r2SCAN meta-GGA predicts that RuUB₄ (Cmmm) (+3% [001] uniaxial strain, lateral dimensions fixed) has a mean distance to the nearest neighbour of 1.987 Å, a shortest distance from U to its first shell of neighbours of 2.659 Å and a longest distance from U to its first shell of neighbours of 3.129 Å.
PET-MAD-S 1.6 (machine-learned potential) predicts that Li₃TaO₄ (lithium orthotantalate) (Pmn2₁) (2.5 GPa) has a volume of 10.2 Å³/atom. When Li3TaO4 (C2/c) at ambient pressure is measured, the volume is 9.39 Å³/atom (diffraction).
r2SCAN meta-GGA predicts that Sc₂GeO₂ (I4/mmm) has a volume of 15.9 Å³/atom.
PBEsol0 predicts that Al₂In₄P₃Sb₂As (R3) (-0.75% (101̄0) biaxial strain) has a computed band gap of 1.11 eV.
v2-sregTM gives Sn₂CrO₆ (P4₂/mnm) (-0.8% strain applied along the [110] axis) a largest spin moment on one atom of 1.944 μB and a median energy of the optical transitions of 4.856 eV.
DFT-LDA predicts that CoAgRu (Pmm2) has a density of states within about 0.2 eV of the Fermi level of 1.420 states/eV per atom, a spin polarisation near the Fermi level of -50.93 % and a largest spin moment on one atom of 1.713 μB.
MACE-MPA-0 (machine-learned potential) predicts that TiGeO₄ (I4̄m2) has a volume of 11.4 Å³/atom.
CHGNet 0.3.0 (machine-learned potential) predicts that Ag₂GeTe₃ (Cmc2₁) (-4.5% biaxial (100) strain at constant perpendicular cell length) (remark: doubtful: it relaxed to a cell whose proportions differ from the given one's by over 8%) has an energy relative to the unstrained cell of 13.97 meV/atom and a mean in-plane stress, positive in tension of -1.233 GPa.